Computed values

crystal; space group; case; method; remark; result; lab value
AlGa3PAs2Sb; P1; -; DFT-PBEsol; -; directional harmonic mean hole mass ⟨1/mh*⟩⁻¹ 0.130 m0; -
Co4Cu3Ni; Immm; -; SevenNet-l3i5 (machine-learned potential); without LO-TO splitting; highest optical phonon frequency at Γ 284 cm⁻¹; -
Ga6P2AsSb3; P3m1; -; DFT (LDA); -; enthalpy of formation -0.18 eV atom⁻¹; -
Nb2MoO8; Cmm2; lattice parameters set to V2MoO8 values; DFT-HSE06; -; "lowest photon energy hν with α ≥ 10 μm⁻¹ 4.002 eV; optical reflectivity at a wavelength of 589 nm 15.33 %; index of refraction n for 589 nm light 2.287; imaginary refractive index (589 nm) 0.000; index of refraction n for 193 nm light 2.707; imaginary refractive index (193 nm) 1.329"; -
Ge4SnSTe2Se2; C2/m; -; DFT-HSE06; doubtful: it includes the strain energy of another functional's geometry; enthalpy of formation -0.10 eV atom⁻¹; -
Mg8SSe7; P3m1; -4.5% equibiaxial strain in (0001); SCAN+rVV10; -; electron effective mass m* 0.22 m0; -
Cs2SiF6; Fm-3m; -; BLYP; -; cell volume per atom 20.8 Å³ per atom; volume 19.52 Å³/atom (diffraction)
ScTi2N3; P-3m1; -; r²SCAN+SOC; -; cell volume per atom 10.0 Å³ per atom; -
CoNi7; Fm-3m; -1.5% equibiaxial strain in (001); DFT-PBEsol; -; "optical reflectivity at a wavelength of 589 nm 68.79 %; index of refraction n for 589 nm light 2.435; imaginary refractive index (589 nm) 4.405; index of refraction n for 193 nm light 1.086; imaginary refractive index (193 nm) 2.205"; -
RhCo7; P-6m2; -; DFT-r2SCAN; -; cell volume per atom 11.2 Å³ per atom; -
AgCd2InSe4; Cm; -; DFT-HSE06; -; enthalpy of formation -0.63 eV atom⁻¹; -
Sr2CuFeO3Se; P4/nmm; -; PBEsol+SOC; -; magnetization M 0.54 Bohr magnetons per atom; -